DFT results

DFT (r2SCAN) run on Sc4NiB6 (scandium nickel boride) [Cmmm] finished: bulk modulus = 168 GPa
hybrid DFT (HSE06) run on SrPbO3 (strontium lead oxide) [R-3] finished: computed band gap = 2.86 eV [experimental value: SrPbO3 (Pnma): band gap = 1.76 eV (optical)]